Computed values

Formula, Symmetry, System, expt., Method, Result
Cs1 I10 P2 Rb3, Pmm2, -, -, BEEF-vdW, theoretical lowest direct bandgap 1.962 eV
N, P6_3/mmc, P = 1.5 GPa, "N2 (Pa-3): optical gap = 8.5 eV (film, 6 K, VUV absorption)", DD-PBE0, theoretical lowest direct bandgap 13.37 eV; median photon energy hν for optical transitions 18.63 eV